First-principles data

Formula; Space group; Functional; Result; lab value
GaAlN₂; P3m1; derived from G0W0 from HSE06; one-shot GW bandgap correction ΔE_g on top of HSE06 0.80 eV; -
half-Heusler titanium cobalt antimonide; -; r²SCAN; "G-modulus 85 GPa; elastic modulus (E) 215 GPa"; Young's modulus = 196 GPa (sound velocities)
cubic indium phosphide; F4̄3m; r²SCAN+rVV10; mean atomic volume 25.5 Å³ per atom; volume = 25.27 Å³/atom (diffraction)
Ag₈Se; Cmmm; r²SCAN; "G-modulus 23 GPa; elastic modulus (E) 63 GPa"; -